DFT results

Task: estimate the r²SCAN result for kesterite Cu2ZnSnS4.
Answer: E_f -0.6 eV/atom
In experiments on it, the formation enthalpy is -467.6 kJ/mol.

Q: What does GGA-PBEsol give for Ca5Li2 (C2/c)?
A: The E_f is 0.0 eV/atom.

Task: estimate the HSE06+D3(BJ) result for AuGaSeTe (R3m, rhombohedral) (remark: doubtful: it relaxed to a cell whose proportions differ from the given one's by over 8%).
Answer: E_f 0.0 eV/atom

Task: estimate the MACE-MPA-0 (machine-learned potential) result for NaP3O8 (C2/m).
Answer: E_f -2.2 eV/atom